DFT results

We ran GGA-PBEsol on orthorhombic K2CoSe2 [#72] (remark: not the ground state) and found that its volume per atom is 27 A^3/atom. We ran GGA-PBEsol on monoclinic LiFeS2 [#12] (+3% (001) biaxial strain) and found that its volume per atom is 14 A^3/atom. When cubic double perovskite Cs2NaBiI6 (+0.75% (111) biaxial strain) is calculated with PET-MAD-S 1.6 (machine-learned potential), the volume per atom is 47 A^3/atom. When rhombohedral CoPd [#166] (at a pressure of 4.5 GPa) is calculated with SevenNet-0 (machine-learned potential), the volume per atom is 13 A^3/atom. When monoclinic Rb2Cr2O7 [#15] (-3% uniaxial strain parallel to [010]) is calculated with LDA, the volume per atom is 16 A^3/atom. Experiment gives unstrained Rb2Cr2O7 (C2/c) a volume of 17.69 Å³/atom (diffraction). We ran optB88-vdW on hexagonal Hf3ReS8 [#187] and found that its volume per atom is 21 A^3/atom. We ran r2SCAN+D3(BJ)-ATM on ZnCdC2O6 [R-3] and found that its volume per atom is 10 A^3/atom. We ran PET-OMAD-S (machine-learned potential) on orthorhombic WTiO4 [#65] (+4.5% uniaxial strain parallel to [100]) and found that its volume per atom is 11 A^3/atom. When hexagonal Ag2O [#164] (+1.5% (0001) biaxial strain) is calculated with r²SCAN, the volume per atom is 14 A^3/atom. Experiment gives unstrained Ag2O (Pn-3m) a volume of 17.98 Å³/atom (diffraction). We ran PBE+D3(BJ) on In4Se3S [P3m1] and found that its volume per atom is 28 A^3/atom. We ran GGA-PBE on rhombohedral Ni3Sb [#166] and found that its volume per atom is 15 A^3/atom. Measurements on Ni3Sb (Pmmn) find a volume of 13.02 Å³/atom (diffraction). When galena (PbS) [#225] (-1.5% uniaxial strain parallel to [001]) is calculated with LDA, the volume per atom is 25 A^3/atom. Experimentally, unstrained PbS (Fm-3m) has a volume of 25.91 Å³/atom (150 K, diffraction). We ran PBE+U on tetragonal CuMn5O8 [#119] and found that its volume per atom is 11 A^3/atom. When monoclinic WMoS2Se2 [#8] (-1.5% (100) biaxial strain) is calculated with GFN1-xTB (tight binding) (remark: doubtful: it relaxed to a cell whose proportions differ from the given one's by over 8%), the volume per atom is 18 A^3/atom. We ran GGA-PBE on orthorhombic CSi3O8 [#42] and found that its volume per atom is 16 A^3/atom. We ran GGA-PBEsol on orthorhombic Sb2TiAlO6 [#25] and found that its volume per atom is 12 A^3/atom. When trigonal Ba3SiS [#156] (at a pressure of 2 GPa) is calculated with PET-MAD-S 1.6 (machine-learned potential), the volume per atom is 35 A^3/atom. We ran MACE-MPA-0 (machine-learned potential) on Ag3Cu2NiSn2 [R3m] and found that its volume per atom is 17 A^3/atom. We ran r²SCAN on ZnCdW2O8 [P2] (+1.6% uniaxial strain along [100]) and found that its volume per atom is 12 A^3/atom. We ran GGA-PBEsol on hexagonal Au6BSi2 [#189] and found that its volume per atom is 16 A^3/atom. When hexagonal Pd6Ge2Si [#174] (-2.4% (0001) biaxial strain) is calculated with GGA-PBEsol, the volume per atom is 14 A^3/atom. When tetragonal ordered Cd0.5Zn0.5Te [#115] (-1% (001) biaxial strain) is calculated with PW91, the volume per atom is 32 A^3/atom. When wurtzite GaP is calculated with vdW-DF-C09, the volume per atom is 21 A^3/atom. Experiment gives GaP (F-43m) a volume of 20.24 Å³/atom (diffraction). We ran PET-OMat-S (machine-learned potential) on orthorhombic NbRuCo [#74] (-1% (100) biaxial strain) and found that its volume per atom is 14 A^3/atom.